At the DFT-r2SCAN level, Pb3SnGe4Si4 (space group Cm, No. 8) shows a calculated band-gap energy of 0.00 eV.

According to DFT (LDA), the (11-20) surface of HfSiC2 (space group P3m1) (5.0 Å film) has a calculated band-gap energy of 0.44 eV.

At the HSE06@PBE level, the (100) surface of YZnAsO (space group P4/nmm) (5.9 Å film) shows a calculated band-gap energy of 0.98 eV. Experiment gives bulk YZnAsO (P4/nmm) a band gap of 1.9 eV (optical).

At the HSE03 level, Ga3NAs2(100) (space group I-4m2, No. 119) (7.6 Å thin film) (remark: doubtful: the step to a band edge, which was taken from another method's bands, may not hold here) shows a calculated band-gap energy of 0.00 eV.

According to DFT-PBE, the (001) surface of TiSiO4 (space group P2/c) (6.7 Å film) has a calculated band-gap energy of 1.67 eV.

At the LAK level, ordered W0.5Mo0.5O3 (space group Pmc21, No. 26) shows a calculated band-gap energy of 1.75 eV.

At the HSE06@PBE level, the (100) surface of SnSi2Ge3 (space group I-4m2) (8.1 Å film, hydrogen-capped) shows a calculated band-gap energy of 1.49 eV.

According to DFT (LDA), the (100) surface of Sc2AlN3 (space group C2/m) (13.8 Å film) has a calculated band-gap energy of 0.40 eV.